Computed values

When Ru₂RhAg in P3m1, no. 156 is calculated with PBE, the density of states within about 0.2 eV of the Fermi level is 1.087 states/eV per atom and the mean Fermi velocity is 3.972 10⁵ m/s.
We ran PET-OMat-S (machine-learned potential) on LiAlGe in I4₁md, no. 109 and found that its formation energy is -0.05 eV/atom.
When SiSn in P6̄m2, no. 187 is calculated with GW (G0W0 from PBE), the calculated band gap is 0.50 eV.
When ZrIrSi₃ in I4mm, no. 107 is calculated with PBEsol (remark: without LO-TO splitting), the highest zone-center phonon is 483 cm-1.
We ran PBEsol on ScYAl₂N₄ in R3m, no. 160 (same cell size and shape as ScInAl₂N₄) (remark: doubtful: the gap is so narrow that the bands may be crossed or inverted) and found that its calculated smallest direct gap is 1.079 eV.
When Zn₄SeS₃ in P4̄3m, no. 215 is calculated with PET-OMAD-S (machine-learned potential), the volume is 20.0 Å³/atom.
When α-tantalum hemicarbide (under 9 GPa) is calculated with PBEsol (remark: doubtful), the mean Fermi velocity is 4.109 10⁵ m/s.
When rock-salt niobium monocarbide (+1.5% uniaxial deformation along [001]) is calculated with MEAM (force field), the energy relative to the unstrained cell is 3.227 meV/atom and the uniaxial stress, positive in tension is 5.718 GPa.
When rhombohedral sodium azide (under 3 GPa) is calculated with PET-OMAD-S (machine-learned potential), the volume is 13.1 Å³/atom.
Experiment gives LiCl (Fm-3m) at ambient pressure a band gap of 9.4 eV. We ran PBE+D3 on rock-salt LiCl in Fm-3m (at 5 GPa) and found that its calculated smallest direct gap is 7.371 eV.
We ran PBEsol on Y₂ScInN₄ in R3̄m, no. 166 and found that its volume is 13.1 Å³/atom.
We ran PBEsol on strontium nitride hydride in R3̄m, no. 166 (-1.2% uniaxial deformation along [112̄0]) and found that its bulk modulus is 46 GPa.